DFT results

ScAlPAs (space group Pmn21) by optB88-vdW (remark: doubtful: it includes the strain energy of another functional's geometry) -> enthalpy of formation -0.82 eV/atom
MoNbN₂ (space group P3m1, trigonal) by LDA (remark: doubtful: it includes the strain energy of another functional's geometry) -> enthalpy of formation -1.15 eV/atom
Fe₂Y₂O₃S₃ (space group P-4m2, tetragonal) by CHGNet 0.3.0 (machine-learned potential) -> mean atomic volume 17.0 Å³/atom
SnZrBa₂O₆ (space group P4/mmm, tetragonal), at the lattice parameters of Pb₂ZrSnO₆ by mBJ -> calculated band-gap energy 3.84 eV [observed: unstrained BaZr0.5Sn0.5O3 (alloy, Pm-3m): band gap = 4.2 eV (UV-vis diffuse reflectance at room temperature)]
tetragonal PdBi₂, (001) in-plane biaxial strain of -1.2% by PBE+D3(BJ) -> N(E) within ~0.2 eV of EF 0.398 states/eV per atom, Fermi-surface average of vF 9.131 10⁵ m/s, strain energy per atom 2.199 meV per atom, mean in-plane stress (negative in compression) -1.133 GPa
AlGa₃O₆ (space group Cm, monoclinic), under uniaxial strain of -1% in the [010] direction by GFN1-xTB (tight binding) -> strain energy per atom 0.623 meV per atom, axial stress under uniaxial loading (tensile positive) -1.799 GPa
MgCa₃F₈ (space group Cmmm, orthorhombic) by LDA (VWN) -> calculated band-gap energy 6.17 eV
InScO₃ (space group Cm, monoclinic) by PBEsol -> directional harmonic mean hole mass ⟨1/mh*⟩⁻¹ 2.977 m₀
NbRuSr₂O₆ (space group I4/m, tetragonal), (001) in-plane biaxial strain of -1.5% by optB88-vdW -> net spin moment 0.09 μ_B/atom
Mg2SSe (space group P-4m2) by PET-MAD-S 1.6 (machine-learned potential) -> enthalpy of formation -1.57 eV/atom
MnNiLa₂S₆ (space group Fm-3m, cubic), under 5 GPa pressure by PET-OMat-S (machine-learned potential) -> mean atomic volume 18.5 Å³/atom
SnTiPb₂O₆ (space group I4/m, tetragonal), (110) in-plane biaxial strain of +1% by mBJ (remark: doubtful) -> conduction-band effective mass 0.47 m₀